Simulation summary

RbAuS (100) surface (Cmcm, No. 63), 16.5 Å thick layer by DFT (PBEsol) => ionization potential (IP) 4.22 eV
sillimanite (Al2SiO5), Cd substitutional on Al (6-fold site), site fraction 1/8 by DFT (PBE) (remark: doubtful) => net spin magnetisation per cell 0.490 μB, largest on-site spin moment 0.067 μB
Ga3AsSb2 (P3m1, No. 156), neutral antisite As on the Ga sublattice (next to 3 As and 1 Sb), periodic cell with 24 atoms by rVV10 => electronic DOS in a window of about ±0.4 eV centered on the Fermi energy 0.117 states/eV per atom
hexagonal Ag2O (P-3m1), neutral O vacancy, 27-atom cell, O-rich by SevenNet-l3i5 (machine-learned potential) => formation energy E_f -0.90 eV
Ga4AsN3 (P-43m, No. 215), Sn substitutional on Ga, site fraction 1/16 by PBE+D3 (remark: doubtful: it includes the strain energy of another functional's geometry) => substitution energy 0.85 eV
NaBiSe2 (001) surface (Fd-3m, No. 227), 15.1 Å thick layer by MACE-MPA-0 (machine-learned potential) => specific surface energy 0.22 J m⁻²
demicheleite-(I) (BiSI) (Pnma, No. 62) by PBE0@PBE => calculated widest DOS gap near the Fermi level E_F 3.215 eV, calculated highest occupied to lowest unoccupied eigenvalue gap 3.215 eV [lab value: band gap 1.63 eV (band-edge photoluminescence peak at room temperature)]
Al2PAs (P-4m2), Ge substituting for P, 1 in 8 by SevenNet-l3i5 (machine-learned potential) => substitution energy 1.60 eV